DFT results

We ran r²SCAN on AlB4Sb3As2 in R3m (uniaxial [11-20] strain of +2.25%, laterally clamped) and found that its electronic DOS in a window of about ±0.2 eV centered on the Fermi energy is 0.249 states/eV per atom.
When Ga2Al2Se3S in P3m1 (at 2 GPa) is calculated with rev-vdW-DF2, the atomic volume is 23 A^3/atom.
We ran EAM (force field) on Zr2Pt7 in C2/m and found that its minimum optical phonon frequency ω_min at the Γ point (imaginary modes negative) is 44.43 1/cm.
When ordered Sn0.5Ge1.5Pb3 in I-4m2 ((001)-plane biaxial strain: +3%) is calculated with GGA-PBEsol, the electronic DOS in a window of about ±0.2 eV centered on the Fermi energy is 0.257 states/eV per atom, the strain energy Es is 7.303 meV atom⁻¹ and the average in-plane stress (tensile positive) is 1.058 GPa.
When ZrSi3S8 in P2/m is calculated with HSE06+D3(BJ) (remark: doubtful: it includes the strain energy of another functional's geometry), the energy relative to the P-3m1 ordering is -21.67 meV atom⁻¹.
We ran EAM (force field) on Fe4CoPd2Ni intermetallic in I4/mmm and found that its C44 is 80.06 GPa, its ν (Hill average) is 0.356, its speed of sound (longitudinal, polycrystalline) is 4.863 km/s, its polycrystalline shear wave velocity is 2.301 km/s and its θD from the mean sound velocity is 332.2 K.
When Heusler MnCo2Sn is calculated with OFR2, the atomic volume is 13 A^3/atom. Measurements on it find a volume of 13.57 Å³/atom (diffraction).
When PoSe2 in C2/m is calculated with rVV10, the minimum optical phonon frequency ω_min at the Γ point (imaginary modes negative) is 25.24 1/cm.
When alpha-zinc pyrovanadate (pressure: 4.5 GPa) is calculated with r²SCAN, the atomic volume is 12 A^3/atom. In experiments on Zn2V2O7 (C2/m) at ambient pressure, the volume is 12.71 Å³/atom (diffraction).
When C5H9Br4Hg2NO2 in P1 (lattice parameters set to C5H9Cl4Hg2NO2 values) is calculated with r²SCAN+rVV10, the me* is 0.81 m0.
When InGa3P3As in R3m is calculated with r²SCAN, the atomic volume is 22 A^3/atom.
We ran BLYP+D3 on K2MgGeS4 in I-42m and found that its isotropic shear modulus μ (Hill approximation) is 13.64 GPa, its modulus of elasticity (Hill average) is 34.65 GPa, its C11 is 45.33 GPa, its C12 is 12.71 GPa and its C13 is 8.34 GPa.
We ran GGA-PBEsol on Ta4FeZn in P4/mmm and found that its minimum optical phonon frequency ω_min at the Γ point (imaginary modes negative) is 55.56 1/cm.
When LiIr2CuO6 (lithium iridium copper oxide) in R3 (lattice parameters set to LiIr2AgO6 values) is calculated with mBEEF, the electronic DOS in a window of about ±0.2 eV centered on the Fermi energy is 0.632 states/eV per atom.
When α-Sr2VO4 in I4/mmm is calculated with r²SCAN, the atomic volume is 13 A^3/atom. Experiment gives Sr2VO4 (I4/mmm) a volume of 13.22 Å³/atom (diffraction).
When Ca3RhO6 (calcium rhodium oxide) in Fm-3m is calculated with GGA-PBEsol, the atomic volume is 13 A^3/atom.
We ran r²SCAN on Ru3Co5 intermetallic in Cmmm and found that its electronic DOS in a window of about ±0.2 eV centered on the Fermi energy is 1.071 states/eV per atom, its spin polarization ratio near the Fermi energy is -3.75 % and its maximum atom-resolved spin moment is 2.021 μB.
When URu3B2 in P6/mmm is calculated with GGA-PBEsol, the minimum optical phonon frequency ω_min at the Γ point (imaginary modes negative) is 25.61 1/cm.
When Co4Fe3Ni intermetallic in P-4m2 (pressure: 12 GPa) is calculated with r²SCAN, the theoretical energy band gap is 0.0 eV.
We ran MACE-MPA-0 (machine-learned potential) on LaZnPO in R-3m (remark: without LO-TO splitting) and found that its highest-frequency Γ mode without LO–TO splitting is 394 1/cm.
We ran DFT-LDA on CrMn2Pd intermetallic in Fm-3m (remark: doubtful) and found that its net spin moment is 1.1 Bohr magnetons per atom.
When SiH2Br2 in C2/c (pressure: 6 GPa) is calculated with rVV10, the hole effective mass (harmonic mean over directions) is 1.135 m0.
When K2OsBr6 in Fm-3m is calculated with GGA-PBEsol, the electronic DOS in a window of about ±0.2 eV centered on the Fermi energy is 0.528 states/eV per atom, the spin polarization ratio near the Fermi energy is -95.89 % and the maximum atom-resolved spin moment is 1.285 μB.
We ran SevenNet-l3i5 (machine-learned potential) on RuCu4Ni intermetallic in Amm2 and found that its atomic volume is 12 A^3/atom.